## Ni3Si4 (C2/m), (010) surface, 9.0 Å thin film
LDA results
work function: 5.14 eV

## ZrIn2Ga (I4/mmm), neutral gallium vacancy (VGa), supercell of 36 atoms
PBEsol results
density of states within about 0.4 eV of the Fermi level: 0.421 states/eV per atom

## ordered In0.125Ga0.75Al0.125Sb (P1)
PBEsol results
calculated gap between filled and empty levels: 0.000 eV

## TaNbIn (I4mm)
PBEsol results
density of states within about 0.2 eV of the Fermi level: 0.752 states/eV per atom
mean Fermi velocity: 3.644 10⁵ m/s
shear modulus (Hill average): 75.56 GPa
Young's modulus (Hill average): 194.4 GPa
elastic constant C11: 221.4 GPa
elastic constant C12: 156.0 GPa

## ScNb2Si2 (P4/mbm), (100) surface, 10.3 Å thin film
SevenNet-l3i5 (machine-learned potential) results
surface energy: 1.98 J/m²

## TaNb4Se2S2 (C2/m), phosphorus substituting for sulfur (PS), substituted fraction x = 1/6
SOGGA results
density of states within about 0.4 eV of the Fermi level: 0.492 states/eV per atom

## InAs (P4_2/mnm)
PET-OMat-S+D3(BJ) (machine-learned potential) results
volume: 30.2 Å³ per atom
experiment: InAs (F-43m): volume 27.79 Å³/atom (diffraction)

## Cu2GeTe3 (Cc), Bi substituting for Ge, 1 in 6
PBEsol results
density of states within about 0.4 eV of the Fermi level: 0.305 states/eV per atom

## Hf2GeAs3 (P-4m2), neutral arsenic vacancy (VAs) (8-fold site), supercell of 24 atoms
r²SCAN results
density of states within about 0.4 eV of the Fermi level: 0.348 states/eV per atom

## β-GaSe, tungsten substituting for gallium (WGa), substituted fraction x = 1/16
PET-OMat-S+D3(BJ) (machine-learned potential) results
substitution energy: 3.77 eV

## La2RuFeSi4 (Amm2), (010) surface, 6.3 Å thin film
HSE06 results
remark: doubtful: it includes the strain energy of another functional's geometry
surface energy: 1.48 J/m²

## LaYInGa (P4mm), neutral yttrium vacancy (VY), supercell of 32 atoms
r2SCAN+D3(BJ)-ATM+SOC results
density of states within about 0.4 eV of the Fermi level: 0.603 states/eV per atom